Calculations on V$_{6}$AlZn (Pm$\bar{3}$) with OFR2 (remark: doubtful: it includes the strain energy of another functional's geometry) yield an energy of formation of -0.1 eV per atom.
Calculations on SrMgNH (R3m) with r²SCAN yield an energy of formation of -0.6 eV per atom.
Calculations on Al$_{3}$GaPAs$_{3}$ (R3m) with PET-OMAD-S (machine-learned potential) yield an energy of formation of -0.4 eV per atom.
With r²SCAN, we obtain for K$_{2}$CuAuO$_{4}$ (Amm2) an energy of formation of -1.0 eV per atom.
In experiments on AgGaSe2 (I-42d), the formation enthalpy is -239.4 kJ/mol (298 K, EMF). With PBEsol+D3(BJ), we obtain for silver gallium selenide (P$\bar{4}$m2) an energy of formation of -0.3 eV per atom.
As measured, BaWO4 (I41/a) has a formation enthalpy of -407 kcal/mol (298 K). With PBEsol, we obtain for scheelite-type barium tungstate (I4$_{1}$/a) an energy of formation of -2.7 eV per atom.
Calculations on TiRh$_{7}$ (Fm$\bar{3}$m) with SevenNet-l3i5 (machine-learned potential) yield an energy of formation of -0.3 eV per atom.
With GAM, we obtain for TaNbC (P31m) an energy of formation of -0.2 eV per atom.
With PBEsol, we obtain for Ti$_{4}$RuIrSi$_{4}$ (C2/m) an energy of formation of -0.8 eV per atom.
With SevenNet-0+D3(BJ) (machine-learned potential), we obtain for Ba2CN2BrCl (Cm) an energy of formation of -1.7 eV per atom.
With PET-MAD-S 1.6 (machine-learned potential), we obtain for K$_{2}$LiSb (R3m) an energy of formation of -0.6 eV per atom.
Calculations on Pt$_{3}$SeS$_{5}$ (R3) with HSE06+D3(BJ) (remark: doubtful: it relaxed to a cell whose proportions differ from the given one's by over 8%) yield an energy of formation of -0.5 eV per atom.
With r²SCAN, we obtain for TaPdAl (I4mm) an energy of formation of -0.6 eV per atom.
With optB88-vdW, we obtain for Ca$_{2}$AuP (R3m) an energy of formation of -1.0 eV per atom.
With optB88-vdW, we obtain for NaPbIrH$_{6}$ (P3m1) an energy of formation of -0.2 eV per atom.
Calculations on Sn$_{3}$PbS$_{8}$ (R$\bar{3}$) with r²SCAN+rVV10 yield an energy of formation of -0.3 eV per atom.
Experiment gives Mg2TiO4 (alloy, Fd-3m) a formation enthalpy of -2163 kJ/mol (298 K, quoted from thermochemical tables). With r²SCAN+D3(BJ)-ATM, we obtain for magnesium orthotitanate (P$\bar{3}$m1) (remark: doubtful: it includes the strain energy of another functional's geometry) an energy of formation of -3.1 eV per atom.
Calculations on CaCd$_{3}$ZnTe$_{5}$ (R3m) with r²SCAN yield an energy of formation of -0.7 eV per atom.
With vdW-DF3-opt2, we obtain for GaZn$_{5}$ (P$\bar{3}$m1) an energy of formation of 0.0 eV per atom.
Calculations on KRbAg2ZrTe4 (P2) with SevenNet-l3i5 (machine-learned potential) yield an energy of formation of -0.8 eV per atom.
Calculations on SrZrTeO$_{6}$ (P312) with PBEsol yield an energy of formation of -2.4 eV per atom.
With PBEsol, we obtain for FrFeF$_{6}$ (R$\bar{3}$m) an energy of formation of -2.2 eV per atom.
With PBEsol, we obtain for Ru$_{4}$CoNi$_{5}$ (P2/m) an energy of formation of 0.1 eV per atom.
With PBEsol, we obtain for Ba$_{2}$AgP (R$\bar{3}$m) an energy of formation of -0.6 eV per atom.
Calculations on CuAlC$_{4}$N$_{4}$ (P$\bar{4}$3m) with vdW-DF-cx (remark: doubtful: it includes the strain energy of another functional's geometry) yield an energy of formation of 0.3 eV per atom.
Calculations on LuAlTa2O8 (Imm2) with r²SCAN+D3(BJ) yield an energy of formation of -3.3 eV per atom.
With HSE06, we obtain for Ru5Rh (P-62m) an energy of formation of 0.0 eV per atom.
With PBEsol, we obtain for ScHfTi$_{2}$O$_{4}$ (P2/m) an energy of formation of -2.5 eV per atom.
With SevenNet-l3i5 (machine-learned potential), we obtain for W$_{3}$Ta (Ama2) an energy of formation of -0.1 eV per atom.
With PBEsol, we obtain for Zr$_{2}$Pd$_{4}$ZnAl (P$\bar{3}$m1) an energy of formation of -0.7 eV per atom.
Calculations on tetragonal V2LuErO8 (I-4) with PBEsol yield an energy of formation of -3.0 eV per atom.
With MACE-MPA-0 (machine-learned potential), we obtain for thortveitite-type scandium pyrogermanate (C2/m) an energy of formation of -2.7 eV per atom.